Simulation summary

## Sr, (10-10) film, about 11 Å thick
DFT-HSE06 results
remark: doubtful: this k-mesh is coarse for a metal
work function: 2.53 eV

## As4S3Se3 (Cm)
DFT (LDA) results
remark: doubtful: it includes the strain energy of another functional's geometry
formation energy: -0.17 eV/atom

## GeSc2SeTe3(010) surface (Imm2), 5.8 Å film
DFT-PBEsol results
surface energy: 0.29 J/m2

## ordered Ta0.5Nb0.5 (Pm-3m)
DFT-PBEsol results
lattice constant a: 3.276 Å
density: 12.93 g/cm³
mean distance to the nearest neighbour: 2.837 Å
shortest distance between two atoms: 2.837 Å

## Cd2ZnSeTe2 (Imm2), Cu substituting for Zn, 1 in 5
DFT-PBEsol results
calculated widest gap near the Fermi level: 0.506 eV
calculated gap between filled and empty levels: 0.000 eV

## ZrNbC2(11-20) surface (R-3m), 6.4 Å film
SevenNet-0 (machine-learned potential) results
surface energy: 2.86 J/m2

## Ni3Sn4(001) surface (C2/m), 9.9 Å film
DFT (LDA) results
density of states within about 0.2 eV of the Fermi level: 0.562 states/eV per atom

## ordered TlSe0.5S0.5 (Ima2)
DFT-r2SCAN results
volume: 28.1 Å³/atom

## GaB2N3 (Imm2), nitrogen-site sulfur (3-fold site), 1 in 15
MACE-MPA-0 (machine-learned potential) results
substitution energy: 3.06 eV

## cristobalite-type germanium dioxide(001) surface (P41212), 7.2 Å film
rSCAN results
calculated smallest direct gap: 2.756 eV
observed: bulk GeO2 (rutile, P42/mnm): band gap = 4.68 eV (10 K, optical absorption)

## 2H-tungsten diselenide, neutral selenium self-interstitial, 24-atom cell, W-rich
PET-OMat-S+D3(BJ) (machine-learned potential) results
formation energy: 4.34 eV

## InGa5Se6 (Cm)
HSE06@PBE results
calculated smallest direct gap: 1.527 eV

## CdHgSTe(11-20) surface (R3m), 8.7 Å film
DFT-HSE06 results
ionization energy: 5.87 eV

## pyrite-type nickel disulfide(110) surface (Pa-3), 5.9 Å film
revPBE results
work function: 4.96 eV

## Cd4SeS2Te (Pm)
DFT-PBE results
formation energy: -0.57 eV/atom

## ScAlNb2O8 (C222)
DFT-r2SCAN results
energy of mixing from AlNbO4 and ScNbO4 in the I-4m2 structure: 15.53 meV/atom

## ordered Ge0.2Si0.8(100) surface (C2/m), 11.3 Å film, hydrogen-capped
GLLB-SC results
calculated smallest direct gap: 1.905 eV

## YScInN3 (P3m1)
DFT-PBE results
lowest optical phonon at the zone centre (negative if imaginary): 98.05 cm⁻¹

## Al5GaN6 (P31m), neutral Ga-on-Al antisite (site 1 of 2), 36-atom cell, from the pure elements
DFT-PBEsol results
formation energy: 1.81 eV

## cubic CaRuO3 (Pm-3m)
PW91 results
calculated band gap: 0.00 eV
observed: CaRuO3 (Pnma): band gap = 0 eV (a metal, no gap)

## Mg2SnSiN4 (C2), Ge substituting for Si, 1 in 4
DFT-PBEsol results
lattice constant a: 10.10 Å
lattice constant b: 4.725 Å
lattice constant c: 9.352 Å
mean distance from the doped site to its 4 nearest neighbours: 1.873 Å
change in volume per atom: 1.277 %

## arsenic (As) (Cmce)
DFT (LDA) results
volume: 21.8 Å³/atom
observed: volume = 22.13 Å³/atom (diffraction)

## B2 TaW
DFT-PBE results
transverse speed of sound in a polycrystal: 2.052 km/s
elastic Debye temperature: 267.2 K

## BiSbSTe2 (R3m), 2D slab, 1 layer
PET-OMat-S+D3(BJ) (machine-learned potential) results
cleavage energy: 0.41 J/m2